Task: estimate the SevenNet-0 (machine-learned potential) result for TaW in P4/nmm (4 + 4 superlattice).
Answer: volume 17.2 Å³ per atom

Q: What does PET-OMAD-S (machine-learned potential) give for Al2GaP2As in I-4m2, no. 119?
A: The volume is 21.1 Å³ per atom.

Q: What does GGA-PBEsol give for cubic Na3SbSe4 in I-43m, no. 217 (+1% biaxial strain in the (001) plane)?
A: The volume is 25.6 Å³ per atom.
Measurements on unstrained Na3SbSe4 (I-43m) find a volume of 26.38 Å³/atom (diffraction).

Q: What does GGA-PBE give for BaHI in P4/nmm?
A: The volume is 29.8 Å³ per atom.
In experiments on BaHI (P4/nmm), the volume is 30.56 Å³/atom (diffraction).

Task: estimate the GGA-PBEsol result for rock-salt TaC in Fm-3m (at 4 GPa).
Answer: volume 10.8 Å³ per atom
Experimentally, TaC (Fm-3m) at ambient pressure has a volume of 11.04 Å³/atom (diffraction).

Task: estimate the GGA-PBEsol result for TiZr2N in P63/mmc, no. 194.
Answer: volume 16.3 Å³ per atom

Q: What does r²SCAN+SOC give for Al3Ir in P63/mmc, no. 194 (-1.5% biaxial strain in the (0001) plane)?
A: The volume is 14.9 Å³ per atom.

Q: What does DFT-LDA give for InScN2 in R3m?
A: The volume is 14.5 Å³ per atom.

Task: estimate the GGA-PBEsol result for fcc Ir in Fm-3m.
Answer: volume 14.1 Å³ per atom
In the lab, it shows a volume of 14.15 Å³/atom (diffraction).

Q: What does GGA-PBE give for Nb in Im-3m, no. 229 (at 3 GPa)?
A: The volume is 17.8 Å³ per atom.
Experimentally, Nb (Im-3m) at ambient pressure has a volume of 17.98 Å³/atom (diffraction).

Q: What does r²SCAN give for RbO3F in R3m, no. 160?
A: The volume is 18.9 Å³ per atom.

Q: What does GGA-PBEsol give for SnPtAuIn in P3m1, no. 156?
A: The volume is 21.0 Å³ per atom.